We ran PET-OMat-S (machine-learned potential) on antiperovskite Fe<sub>3</sub>GaC and found that its v<sub>L</sub> (polycrystal) is 6.705 km s⁻¹, its transverse elastic wave velocity in the polycrystal is 3.840 km s⁻¹ and its θ<sub>D</sub> from elastic constants is 580.9 K. We ran GFN1-xTB (tight binding) on Pd (Fm-3m) and found that its v<sub>L</sub> (polycrystal) is 3.868 km s⁻¹, its transverse elastic wave velocity in the polycrystal is 1.076 km s⁻¹ and its θ<sub>D</sub> from elastic constants is 145.5 K. When it is measured, the longitudinal speed of sound is 4.68 km/s (polycrystal), the transverse speed of sound is 1900 m/s (fcc) and the Debye temperature is 275 K (fcc, 298 K, calorimetric). When ordered Si<sub>0.5</sub>Ge<sub>0.5</sub> (P6<sub>3</sub>/mmc) is calculated with PBEsol, the v<sub>L</sub> (polycrystal) is 5.002 km s⁻¹, the transverse elastic wave velocity in the polycrystal is 2.434 km s⁻¹ and the θ<sub>D</sub> from elastic constants is 312.8 K. When B2 CoAl (Pm-3m) (with the lattice vectors of CoFe) is calculated with MACE-MPA-0 (machine-learned potential), the v<sub>L</sub> (polycrystal) is 7.376 km s⁻¹, the transverse elastic wave velocity in the polycrystal is 4.301 km s⁻¹ and the θ<sub>D</sub> from elastic constants is 626.4 K. Experimentally, unstrained CoAl (Pm-3m) has a Debye temperature of 630 K (calorimetric, adiabatic low-temperature calorimetry). When fluorite-type AuGa<sub>2</sub> is calculated with PET-MAD-S 1.6 (machine-learned potential), the v<sub>L</sub> (polycrystal) is 3.383 km s⁻¹, the transverse elastic wave velocity in the polycrystal is 1.383 km s⁻¹ and the θ<sub>D</sub> from elastic constants is 175.2 K. In experiments on AuGa2 (Fm-3m), the Debye temperature is 192 K (CaF2 type, calorimetric, from 1.4-4.2 K heat capacity, low-temperature calorimetry). When antiperovskite Co<sub>3</sub>ZnC is calculated with SevenNet-0 (machine-learned potential), the v<sub>L</sub> (polycrystal) is 6.190 km s⁻¹, the transverse elastic wave velocity in the polycrystal is 3.106 km s⁻¹ and the θ<sub>D</sub> from elastic constants is 474.3 K. When CuIn<sub>5</sub>O<sub>8</sub> (F-43m) is calculated with MACE-MPA-0 (machine-learned potential), the v<sub>L</sub> (polycrystal) is 5.054 km s⁻¹, the transverse elastic wave velocity in the polycrystal is 2.556 km s⁻¹ and the θ<sub>D</sub> from elastic constants is 355.2 K. When L12 NiAu3 (Pm-3m) is calculated with SevenNet-l3i5 (machine-learned potential), the v<sub>L</sub> (polycrystal) is 3.583 km s⁻¹, the transverse elastic wave velocity in the polycrystal is 1.314 km s⁻¹ and the θ<sub>D</sub> from elastic constants is 174.8 K. When ordered AlAs<sub>0.25</sub>P<sub>0.25</sub>Sb<sub>0.5</sub> (P1) is calculated with PET-OMat-S (machine-learned potential), the v<sub>L</sub> (polycrystal) is 5.374 km s⁻¹, the transverse elastic wave velocity in the polycrystal is 3.082 km s⁻¹ and the θ<sub>D</sub> from elastic constants is 344.5 K. When WV<sub>2</sub> (Fd-3m) is calculated with PET-OMAD-S (machine-learned potential), the v<sub>L</sub> (polycrystal) is 5.443 km s⁻¹, the transverse elastic wave velocity in the polycrystal is 2.690 km s⁻¹ and the θ<sub>D</sub> from elastic constants is 375.3 K. When SiSn (F-43m) is calculated with PW91, the v<sub>L</sub> (polycrystal) is 5.055 km s⁻¹, the transverse elastic wave velocity in the polycrystal is 2.991 km s⁻¹ and the θ<sub>D</sub> from elastic constants is 323.5 K. When ordered Zn<sub>0.5</sub>Cd<sub>0.5</sub>Sc<sub>2</sub>O<sub>4</sub> (F-43m) is calculated with MACE-MPA-0 (machine-learned potential), the v<sub>L</sub> (polycrystal) is 7.005 km s⁻¹, the transverse elastic wave velocity in the polycrystal is 3.587 km s⁻¹ and the θ<sub>D</sub> from elastic constants is 511.8 K. When SrHfO<sub>3</sub> (Pm-3m) (with the lattice vectors of SrMoO<sub>3</sub>) is calculated with PET-OMat-S (machine-learned potential), the v<sub>L</sub> (polycrystal) is 6.700 km s⁻¹, the transverse elastic wave velocity in the polycrystal is 3.753 km s⁻¹ and the θ<sub>D</sub> from elastic constants is 523.0 K. In experiments on unstrained SrHfO3 (orthorhombic perovskite, Pnma), the longitudinal speed of sound is 6118 m/s (ceramic, 298 K, 91% dense, ultrasonic pulse-echo), the transverse speed of sound is 3531 m/s (ceramic, 298 K, 91% dense, ultrasonic pulse-echo) and the Debye temperature is 490 K (ceramic, from elastic constants, 91% dense, ultrasonic pulse-echo). We ran GFN1-xTB (tight binding) on zinc-blende TiC and found that its v<sub>L</sub> (polycrystal) is 7.583 km s⁻¹, its transverse elastic wave velocity in the polycrystal is 3.159 km s⁻¹ and its θ<sub>D</sub> from elastic constants is 465.1 K. When TiC (Fm-3m) is measured, the longitudinal speed of sound is 10.12 km/s (ceramic, ultrasonic pulse-echo), the transverse speed of sound is 6.1 km/s (ceramic, 96% dense, pulse-echo ultrasonic) and the Debye temperature is 929 K (300 K). We ran MACE-MPA-0 (machine-learned potential) on CePdSn (F-43m) and found that its v<sub>L</sub> (polycrystal) is 3.899 km s⁻¹, its transverse elastic wave velocity in the polycrystal is 2.015 km s⁻¹ and its θ<sub>D</sub> from elastic constants is 227.1 K. When LiMn<sub>2</sub>Se<sub>4</sub> (Fd-3m) is calculated with SevenNet-0 (machine-learned potential), the v<sub>L</sub> (polycrystal) is 3.150 km s⁻¹, the transverse elastic wave velocity in the polycrystal is 1.536 km s⁻¹ and the θ<sub>D</sub> from elastic constants is 184.8 K.